Computed values

In experiments on Cd (P63/mmc), the volume is 21.59 Å³/atom (diffraction).
Q: What does BLYP give for hcp Cd (space group P63/mmc)?
A: The mean atomic volume is 24.9 Å^3/atom.

Task: estimate the PET-OMat-S (machine-learned potential) result for tetragonal In2SnS (space group I-42d, No. 122) (+2.25% [110] uniaxial strain, lateral dimensions fixed) (remark: without LO-TO splitting).
Answer: highest phonon wavenumber at q = 0 (without LO–TO splitting) 200 cm^-1

Task: estimate the RPA@r²SCAN result for orthorhombic PtAu (space group Pmmn, No. 59).
Answer: formation energy 0.06 eV atom⁻¹

When Ga2Se3 (cubic, F-43m) is measured, the formation enthalpy is -408.8 kJ/mol (298 K).
Q: What does optB88-vdW give for monoclinic Ga2Se3 (space group Cm, No. 8) (remark: doubtful: it includes the strain energy of another functional's geometry)?
A: The formation energy is -0.55 eV atom⁻¹.

Task: estimate the HSE06 result for antiperovskite La3InO (space group Pm-3m) (at 0.5 GPa).
Answer: lowest optical-branch frequency at the BZ center (negative for an imaginary mode) 88.97 cm^-1

Task: estimate the HSE06 result for monoclinic Fe5Ga (space group C2/m, No. 12) (uniaxial [010] strain of +1.6%).
Answer: DOS within ~0.2 eV of EF 0.364 states/eV per atom, degree of spin polarisation around EF -38.75 %, maximum site-projected spin moment 3.074 Bohr magnetons, strain energy 2.342 meV/atom and uniaxial normal stress (compression negative) 3.562 GPa

Task: estimate the mBEEF result for hexagonal Ta2CSb (space group P63/mmc, No. 194).
Answer: formation energy -0.31 eV atom⁻¹

Q: What does r2SCAN give for tetragonal Ag2HgGeTe4 (space group I-4, No. 82) (under biaxial strain of +1.5% in the (001) plane) (remark: without LO-TO splitting)?
A: The highest phonon wavenumber at q = 0 (without LO–TO splitting) is 206 cm^-1.

Task: estimate the PBEsol result for Li4H2O2BrCl (space group Pm).
Answer: Hill-averaged shear modulus GH 14.69 GPa, Young's modulus (Voigt–Reuss–Hill average) 38.68 GPa, ν (Hill average) 0.316, isotropic aggregate VP 4.682 km/s and polycrystalline shear wave velocity 2.426 km/s

Q: What does LDA+U give for rhombohedral Sc2ZnSiO6 (space group R3, No. 146)?
A: The lowest optical-branch frequency at the BZ center (negative for an imaginary mode) is 141.5 cm^-1, the mean electronic dielectric constant ε∞ is 4.419, the isotropically averaged refractive index n(λ → ∞) is 2.102 and the birefringence Δn (ne − no) is -0.060.

Task: estimate the PET-MAD-S 1.6 (machine-learned potential) result for orthorhombic LaMoN3 (space group Ama2, No. 40).
Answer: formation energy -1.11 eV atom⁻¹

Q: What does GFN1-xTB (tight binding) give for Ga4AlP4As (space group Imm2) (remark: without LO-TO splitting)?
A: The highest phonon wavenumber at q = 0 (without LO–TO splitting) is 389 cm^-1.

Task: estimate the HSE06+D3(BJ) result for trigonal NbTiMoS6 (space group P3m1, No. 156).
Answer: DOS within ~0.2 eV of EF 0.256 states/eV per atom

Task: estimate the SevenNet-0 (machine-learned potential) result for orthorhombic Ga3B2P5 (space group Imm2, No. 44).
Answer: Hill-averaged shear modulus GH 35.27 GPa, Young's modulus (Voigt–Reuss–Hill average) 92.75 GPa, Γ-point frequency of the computational cell's topmost phonon branch 568.1 cm^-1, ν (Hill average) 0.315, empirically estimated Vickers hardness 5.326 GPa and isotropic aggregate VP 5.820 km/s

Q: What does BEEF-vdW give for trigonal NiRu3Cu8 (space group P-3m1, No. 164)?
A: The mean atomic volume is 12.7 Å^3/atom.

Experimentally, Mg2GeO4 (spinel, Fd-3m) has an optical gap of 5.1 eV (film, spectroscopic ellipsometry).
Q: What does DD-r²SCANH give for γ-Mg2GeO4 (+3.6% [001] uniaxial strain, lateral dimensions fixed)?
A: The calculated energy gap is 6.48 eV.

Q: What does PBEsol give for cubic ordered Al0.25In0.75Se (space group Pm-3m, No. 221) (lattice parameters set to AlIn3Te4 values)?
A: The lowest optical-branch frequency at the BZ center (negative for an imaginary mode) is -127.7 cm^-1.

Q: What does PBEsol give for MgAs2 (space group I4122)?
A: The calculated smallest direct gap is 0.721 eV.

Task: estimate the HSE12+SOC result for hexagonal Sc2Si (space group P63/mmc, No. 194).
Answer: calculated energy gap 0.00 eV

Task: estimate the SevenNet-0 (machine-learned potential) result for TaPtAl (space group F-43m) (-3.6% uniaxial strain along [110], other dimensions held).
Answer: strain energy 15.08 meV/atom and uniaxial normal stress (compression negative) -7.123 GPa

Q: What does MACE-MPA-0 (machine-learned potential) give for trigonal Ni2AlSi2 (space group P-3m1, No. 164)?
A: The second-order elastic constant C44 is 51.68 GPa, the ν (Hill average) is 0.319, the isotropic aggregate VP is 6.688 km/s, the polycrystalline shear wave velocity is 3.451 km/s and the Debye temperature derived from elastic moduli is 493.2 K.

Q: What does r2SCAN give for orthorhombic InGa2Sb3 (space group C2221, No. 20)?
A: The crystal density is 5.559 g/cm³, the average distance from each atom to its closest neighbor is 2.688 Å, the lattice constant a is 6.284 Å, the b-axis lattice constant is 18.78 Å, the unit cell dimension c is 6.271 Å and the average Sb-site bond length (4 nearest neighbors) is 2.718 Å.

Task: estimate the r2SCAN result for Sn3SbO4F3 (space group R3) (remark: doubtful).
Answer: electron effective mass 2.07 mₑ

Task: estimate the r2SCAN result for Mg5Y3 (space group I4/mmm) (on the lattice of Mg5Sc3).
Answer: average distance from each atom to its closest neighbor 3.056 Å and mean first-shell distance ⟨R⟩ for the Y site 3.276 Å